## BeS (space group P42/mnm)
WC results
formation energy from the elements: -1.07 eV atom⁻¹
lab value: BeS (F-43m): formation enthalpy -55.8 kcal/mol (298 K)

## Ba2MnTeO6 (space group Fm-3m)
r²SCAN+rVV10 results
remark: not the ground state
max. atomic spin moment ms: 4.377 Bohr magnetons
lab value: ordered moment 4.34 μB (for Mn, 2.1 K, neutron powder diffraction)

## intermetallic NiCu (space group Pmma), on the lattice of PtCu
HSE12 results
D(E) averaged from about 0.2 eV below to about 0.2 eV above EF: 0.264 states/eV per atom
spin polarisation near the Fermi level: -6.35 %
max. atomic spin moment ms: 1.029 Bohr magnetons

## Zr4Se7S (space group Cm)
LDA results
remark: doubtful: it includes the strain energy of another functional's geometry
formation energy from the elements: -1.41 eV atom⁻¹

## Pt2S2SeTe (space group Pm), +0.75% shear strain between [010] and [100]
LAK results
D(E) averaged from about 0.2 eV below to about 0.2 eV above EF: 0.128 states/eV per atom

## lithium gold phosphide (LiAuP2) (space group Cm)
TM results
volume: 18.4 Å^3/atom

## Be2Zn3S3Te2 (space group R3m)
PBEsol results
volume: 20.4 Å^3/atom

## Heusler ZrCu2In
PBEsol results
volume: 16.0 Å^3/atom
lab value: volume 16.15 Å³/atom (diffraction)

## intermetallic Zr3Co6AlIn2 (space group Immm)
PBEsol results
magnetic moment per atom: 0.25 μB per atom

## PbHg2MgTe2S2 (space group C2)
LDA results
calculated band gap: 1.03 eV

## Cs2Al2P2S (space group C2/m), +2% biaxial strain in the (001) plane
r2SCAN results
softest optical mode frequency at q = 0 (negative if unstable): 51.22 cm-1

## HfSnGe2O8 (space group P2/m)
PET-OMat-S (machine-learned potential) results
bulk modulus B0: 195 GPa

## Mg6HgSe3Te4 (space group R3m)
MACE-MPA-0 (machine-learned potential) results
softest optical mode frequency at q = 0 (negative if unstable): 17.23 cm-1

## zirconium nickel arsenide (ZrNi5As) (space group P4/mmm)
r2SCAN results
density: 8.348 g/cm³
average nearest-neighbour interatomic distance: 2.426 Å
unit-cell edge length a: 3.732 Å
c: 6.563 Å
avg. 1NN shell distance (Ni site): 2.611 Å

## Ga3AlPN3 (space group Pm)
r2SCAN results
remark: doubtful: the gap is so narrow that the bands may be inverted
electron effective mass m*: 0.21 m_0

## AlB3N3Sb (space group R3m)
PBEsol results
softest optical mode frequency at q = 0 (negative if unstable): -34.40 cm-1

## hafnium niobium tungsten carbide (HfNbWC2) (space group R3m)
r2SCAN results
ρ0λ along c: 15.70 10⁻¹⁶ Ω m²

## Ge3Si (space group P-4m2)
PET-OMAD-S (machine-learned potential) results
formation energy from the elements: 0.01 eV atom⁻¹

## YIr2Sn (space group I4/mmm)
MACE-MPA-0 (machine-learned potential) results
bulk modulus B0: 158 GPa

## ZnTlAlS3Te (space group P1)
PET-OMat-S (machine-learned potential) results
formation energy from the elements: -0.56 eV atom⁻¹

## HgAg2SiS4 (space group I-42m)
PET-OMAD-S (machine-learned potential) results
volume: 21.7 Å^3/atom

## CoPt2Pd (space group P4/mmm)
LDA results
D(E) averaged from about 0.2 eV below to about 0.2 eV above EF: 1.135 states/eV per atom
Fermi-surface average of vF: 3.759 10⁵ m/s
spin polarisation near the Fermi level: -13.26 %
max. atomic spin moment ms: 1.833 Bohr magnetons

## aluminum tungsten oxide (Al6WO12) (space group R-3), at 6 GPa
r2SCAN results
remark: without LO-TO splitting
maximum zone-center phonon frequency (no LO-TO splitting): 922 cm-1

## 1T-TiTe2 (space group P-3m1)
rVV10 results
density: 5.998 g/cm³
average nearest-neighbour interatomic distance: 2.801 Å
unit-cell edge length a: 3.827 Å
c: 6.616 Å
mean bond length between the Ti site and its 6 nearest neighbours: 2.801 Å
lab value: density 6.34 g/cm³ (hexagonal), a = 3.777, c = 6.498 Å (CdI2 type, X-ray diffraction)

## ZrSn2S4Se2 (space group Cm), -0.75% biaxial strain in the (010) plane
rVV10 results
total energy per atom referenced to zero strain: 0.618 meV per atom
mean in-plane normal stress in the tension-positive convention: -0.536 GPa

## strontium scandate (SrSc2O4) (space group P2_1/m)
HSE06+BSE results
Eb^exc of the direct-exciton ground state: 0.931 eV
lowest bright exciton energy: 5.070 eV
refractive index at λ = 589 nm from the Bethe–Salpeter equation: 2.007

## InAl5AsSb5 (space group P3m1), +3% biaxial strain in the (11-20) plane, other dimensions held
LDA results
calculated band gap: 0.23 eV

## rhombohedral BaTiO3 (space group R3m)
PBEsol results
remark: doubtful: two programs disagree under PBEsol
static dielectric constant κ: 56.9
lab value: static permittivity 500 (trigonal perovskite, 173 to 203 K, approximate, below 100 MHz)

## lithium thallium gallium selenide (Li2TlGaSe4) (space group I-4)
LDA results
hole conductivity effective mass (directional harmonic mean): 0.469 m_0

## Tl2PdCl3Br (space group Amm2), +0.8% uniaxial strain along [001]
r2SCAN results
unit-cell edge length a: 4.221 Å
unit-cell parameter b: 10.44 Å
c: 10.14 Å
density: 5.213 g/cm³
average nearest-neighbour interatomic distance: 2.618 Å
shortest bond length from Cl to its first coordination sphere: 2.318 Å

## FrPdH (space group Cmcm)
r2SCAN results
remark: doubtful
hole conductivity effective mass (directional harmonic mean): 1.493 m_0

## ThCdNAs (space group R-3m)
HSE06 results
formation energy from the elements: -1.15 eV atom⁻¹